PBEsol run on rutile iridium oxide, (001) biaxial strain, ε = -1.5% finished: V/N = 10.4 A^3/atom [measured: unstrained IrO2 (P42/mnm): volume = 10.68 Å³/atom (diffraction)]
LDA run on AlGa2N4Y in Pm, No. 6 finished: V/N = 12.3 A^3/atom
PET-OMat-S (machine-learned potential) run on CrHfTa2W2 in C2/m, No. 12 finished: V/N = 17.3 A^3/atom
revTPSS run on cubic perovskite CaSnO3 in Pm-3m finished: V/N = 13.4 A^3/atom [measured: volume = 10.97 Å³/atom (diffraction)]
MEAM (force field) run on Co3Fe5 in C2/m, No. 12 finished: V/N = 11.5 A^3/atom
Vashishta (force field) run on silica in P6_422, No. 181, (0001) biaxial strain, ε = +0.8% finished: V/N = 13.4 A^3/atom [measured: unstrained SiO2 (P6222): volume = 13.23 Å³/atom (diffraction)]
LDA run on anatase-type zirconia in I4_1/amd, No. 141 finished: V/N = 13.9 A^3/atom [measured: ZrO2 (P21/c): volume = 11.88 Å³/atom (diffraction)]
PBE+D3(BJ) run on As7Sb in Pm, No. 6 finished: V/N = 22.0 A^3/atom
r2SCAN+D3(BJ) run on Mo2NbS8W in Pmm2, No. 25 finished: V/N = 18.2 A^3/atom
LDA run on 1T-hafnium diselenide finished: V/N = 23.2 A^3/atom
PBE run on GeHfIn2O7 in Cm, No. 8, (001) biaxial strain, ε = +3% finished: V/N = 15.2 A^3/atom
PET-OMat-S (machine-learned potential) run on MnP-type iron arsenide in Pnma, No. 62, (001) biaxial strain, ε = +3% finished: V/N = 13.9 A^3/atom [measured: unstrained FeAs (Pnma): volume = 13.82 Å³/atom (diffraction)]
PBE run on RuNiSi4 in R-3m, at 7.5 GPa finished: V/N = 13.7 A^3/atom
PBEsol run on GeTi in F-43m, No. 216 finished: V/N = 24.4 A^3/atom
PBEsol run on CdHgSSe in P3m1, No. 156 finished: V/N = 26.9 A^3/atom
rSCAN run on WO3 in Pm-3m finished: V/N = 13.8 A^3/atom [measured: WO3 (P21/c): volume = 13.24 Å³/atom (diffraction)]